potassium amide (KNH2) (space group P21/m) was studied in HSE06, where its theoretical band gap equals 3.70 eV.
Within HSE06, Cs4RbAu2Cl3 (space group Amm2) is found to have a theoretical band gap of 1.79 eV.
lanthanum fluoride selenide (LaSeF) (space group P63/mmc) was studied in HSE06, where its theoretical band gap equals 2.63 eV. Measurements on it find a band gap of 2.81 eV (powder, diffuse reflectance).
Within HSE06, CsLaCdTe3 (space group Cmcm) is found to have a theoretical band gap of 2.46 eV.
Within r2SCAN+D4, cadmium(II) iodide (CdI2) (space group P-3m1) is found to have a theoretical band gap of 2.71 eV. In experiments on CdI2 (4-layer polytype, P-3m1), the band gap is 3.1 eV (film, 150 nm, 295 K, optical absorption).
Sr2AsCl (space group R-3m) was studied in HSE06, where its theoretical band gap equals 2.00 eV.
Ac3Cu3Sb4 (space group I-43d) was studied in HSE06, where its theoretical band gap equals 0.67 eV.
Within HSE06, Tl2Sr2(CO3)3 (space group I213) is found to have a theoretical band gap of 4.83 eV.
Within DD-r2SCANH with spin-orbit coupling, KNa(IO3)2 (space group Pc) is found to have a theoretical band gap of 5.34 eV.
pseudobrookite Sc2TiO5 was studied in GW (G0W0@r2SCAN), where its theoretical band gap equals 5.41 eV.
lithium triniobate (LiNb3O8) (space group P31m) was studied in HSE06, where its theoretical band gap equals 4.15 eV. As measured, LiNb3O8 (P21/c) has a band gap of 3.89 eV (powder, optical absorption edge).
V4WO13 (space group Pm) was studied in HSE06, where its theoretical band gap equals 2.72 eV.
NaAuF2 (space group R-3m) (start: r²SCAN) was studied in GW (G0W0@r2SCAN), where its theoretical band gap equals 3.55 eV.
Ra2BeF6 (space group Fm-3m) was studied in r²SCAN, where its theoretical band gap equals 7.95 eV.
LiAlSiS4 (space group I-4) was studied in HSE06, where its theoretical band gap equals 4.51 eV.
NaSr2SbO (space group Pmma) was studied in r²SCAN, where its theoretical band gap equals 1.42 eV.
Na2BeTiO4 (space group I-4) was studied in HSE06, where its theoretical band gap equals 6.31 eV.
Li5Pd2Ga (space group P-4m2) was studied in PBEsol, where its theoretical band gap equals 0.00 eV.
K2PdSe2 (space group Immm) was studied in optB86b-vdW, where its theoretical band gap equals 0.77 eV.
Within r2SCAN+rVV10, NiPtP4 (space group P2/m) is found to have a theoretical band gap of 0.00 eV.
Be2TaN3 (space group P-3m1) was studied in HSE06, where its theoretical band gap equals 1.55 eV.
Cs3GeI3Br2 (space group Amm2) was studied in HSE06, where its theoretical band gap equals 2.06 eV.
Within DD-r2SCANH with spin-orbit coupling, HgIn2Se2 (space group P-6m2) is found to have a theoretical band gap of 1.58 eV.
Within HSE06, antimony(III) phosphate (SbPO4) (space group P21/m) is found to have a theoretical band gap of 5.23 eV.
Within HSE06, Li3MgZn2Sb3 (space group Imm2) is found to have a theoretical band gap of 1.46 eV.
Within PBEsol, CaZrTcH6 (space group F-43m) is found to have a theoretical band gap of 0.00 eV.
CaY2Te3 (space group P-3m1) was studied in r2SCAN+rVV10, where its theoretical band gap equals 0.00 eV.
YSbO4 (space group P2/c) was studied in HSE06, where its theoretical band gap equals 4.61 eV.
Within HSE06, lead tetraiodide (PbI4) (space group R-3m) is found to have a theoretical band gap of 1.63 eV.
KTl2InF6 (space group Fm-3m) was studied in HSE06, where its theoretical band gap equals 5.96 eV.
Within HSE06, potassium tetrachloroborate (KBCl4) (space group Pnma) is found to have a theoretical band gap of 7.16 eV.
Within HSE06, CuAl2AsSe2 (space group I-4m2) is found to have a theoretical band gap of 1.83 eV.